Calculated properties

Q: What does DFT (PBE) give for TiSiC2 (space group P63mc, hexagonal)?
A: The unit-cell parameter a is 3.192 Å, the unit-cell edge length c is 10.72 Å, the crystal density is 3.510 g cm⁻³, the mean nearest-neighbor separation is 1.940 Å, the minimum distance from Ti to its nearest neighbors is 2.005 Å and the longest Ti–neighbour distance in the first coordination sphere is 2.084 Å.

Task: estimate the DFT (PBEsol) result for VNbTa2Ti2C6 (space group Amm2, orthorhombic) (uniaxial strain ∥ [001]: -3%).
Answer: volume per atom 10.1 Å³/atom

Q: What does r2SCAN meta-GGA give for TiZrPb2O6 (space group Pmm2, orthorhombic) (+2% equibiaxial strain in (010))?
A: The theoretical VBM–CBM gap is 2.75 eV.

Q: What does PBE+D3(BJ) give for MoWC2O2 (space group Cm, monoclinic) (+2% strain along [010], no Poisson relaxation)?
A: The mean nearest-neighbor separation is 1.630 Å, the minimum distance from W to its nearest neighbors is 2.105 Å and the longest W–neighbour distance in the first coordination sphere is 2.136 Å.

Q: What does SevenNet-0 (machine-learned potential) give for a 2D form of VSe2?
A: The lowest optical phonon frequency at Γ (imaginary shown as negative) is 118.1 cm-1.

Q: What does GW (G0W0@PBE) give for AlBN2 (space group P-6m2, hexagonal) (under an applied pressure of 4.5 GPa)?
A: The theoretical direct band gap is 3.164 eV.

Q: What does DFT-LDA give for Hf3Nb3CrN7 (space group Cm)?
A: The heat of formation is -1.66 eV per atom.

Q: What does SevenNet-l3i5 (machine-learned potential) give for TiGa2SrO6 (space group R32, rhombohedral)?
A: The lowest optical phonon frequency at Γ (imaginary shown as negative) is -326.5 cm-1.

Q: What does r2SCAN meta-GGA give for In4SiO8 (space group C2/m) (at 4.5 GPa)?
A: The longest Si–neighbour distance in the first coordination sphere is 1.696 Å and the (V − V_0)/V_0 is -5.470 %.

Q: What does DFT (PBE) give for VSiC2 (space group P3m1, trigonal)?
A: The volume per atom is 11.0 Å³/atom.

Task: estimate the DFT (PBE) result for Cu3Rh (space group Cmme, orthorhombic) (under an applied pressure of 6 GPa).
Answer: volume per atom 12.4 Å³/atom

Q: What does DFT-LDA give for AgGeF6 (space group P-1) (remark: doubtful)?
A: The Debye temperature Θ_D from the average sound velocity is 215.8 K.

Task: estimate the DFT (PBEsol) result for Pd3Pt4CoSi8 (space group Pm, monoclinic).
Answer: volume per atom 14.3 Å³/atom

Q: What does PET-MAD-S 1.6 (machine-learned potential) give for Ta4Ge3C (space group P-43m, cubic)?
A: The volume per atom is 21.2 Å³/atom.

Task: estimate the PET-MAD-S 1.6 (machine-learned potential) result for NbTlSi2 (space group P63mc, hexagonal).
Answer: lowest optical phonon frequency at Γ (imaginary shown as negative) -49.86 cm-1

Q: What does HSEsol give for h-ScN?
A: The theoretical direct band gap is 2.232 eV.
Measurements on ScN (rock-salt, Fm-3m) find a smallest direct gap of 2.1 eV.

Q: What does DFT-LDA give for GaLiSe2 (space group P-6m2, hexagonal)?
A: The DOS within ~0.2 eV of E_F is 0.476 states/eV per atom.

Task: estimate the PET-MAD-S 1.6 (machine-learned potential) result for AlGaSe3 (space group C2/m, monoclinic).
Answer: B_0 64 GPa

Q: What does PET-OMat-S (machine-learned potential) give for NiCoRuSi6 (space group I4mm, tetragonal)?
A: The B_0 is 149 GPa.

Task: estimate the HSE06 hybrid DFT result for ScSrGeH (space group P3m1, trigonal) (constrained to the SrAlGeH lattice).
Answer: theoretical VBM–CBM gap 1.51 eV

Q: What does r2SCAN meta-GGA give for Ca2WTeO8 (space group I-4) (-3% biaxial strain in the (100) plane) (remark: doubtful)?
A: The directionally averaged hole effective mass (harmonic mean) is 3.651 mₑ.

Task: estimate the DFT (PBE) result for GaAgSe2 (space group P3m1, trigonal).
Answer: volume per atom 26.7 Å³/atom
When GaAgSe2 (I-42d) is measured, the volume is 24.26 Å³/atom (diffraction).

Q: What does CHGNet 0.3.0 (machine-learned potential) give for ZnSnPF (space group P4/mmm, tetragonal)?
A: The Hill shear modulus is 19.77 GPa, the Young's modulus (Voigt–Reuss–Hill average) is 54.49 GPa, the stiffness matrix element C11 is 91.74 GPa, the stiffness matrix element C12 is 77.24 GPa, the stiffness matrix element C13 is 40.93 GPa and the stiffness matrix element C33 is 173.9 GPa.

Task: estimate the r2SCAN meta-GGA result for skutterudite IrSb3 (uniaxial strain ∥ [111]: -2.4%) (remark: without LO-TO splitting).
Answer: top zone-centre optical mode 216 cm-1